Calculated properties

Formula; Space group; System; Functional; Result; experiment
Li2ZnBr2I2; P1; -; DFT-HSE06; "calculated direct band gap 4.547 eV; directional harmonic mean hole mass ⟨1/m_h*⟩⁻¹ 1.235 m_e; G_H 6.24 GPa; VRH Young's modulus 15.97 GPa; ν_H 0.281; speed of sound (longitudinal, polycrystalline) 2.363 km/s"; -
NaCu2VS4; P-42m, no. 111; -; SCAN; calculated direct band gap 1.344 eV; -
In2F3; C2/m, no. 12; +1.5% biaxial strain in the (001) plane; DFT-HSE06; "calculated direct band gap 2.971 eV; energy relative to the unstrained structure 1.078 meV/atom; direction-averaged in-plane stress σ_ip (positive for tension) 0.700 GPa"; -
ordered Cd0.2Hg0.6Mg0.2Se; Imm2, no. 44; at 3 GPa; DFT-HSE06; "calculated direct band gap 0.894 eV; median of the optical transition energies 5.048 eV"; -
Sb4N6Se; Pnnm; -; DFT (LDA); calculated direct band gap 0.178 eV; -
chalcopyrite MgSiAs2; I-42d; -; DFT-HSE06; "calculated direct band gap 1.846 eV; median of the optical transition energies 5.077 eV"; optical gap 1.83 eV (at an unstated temperature)
C4Cl3CoO4Si; R3, no. 146; -1.5% uniaxial strain along [11-20]; DD-PBE0; calculated direct band gap 7.446 eV; -
BaLuTe2F; P4/mmm; -; DD-PBE0; calculated direct band gap 1.589 eV; -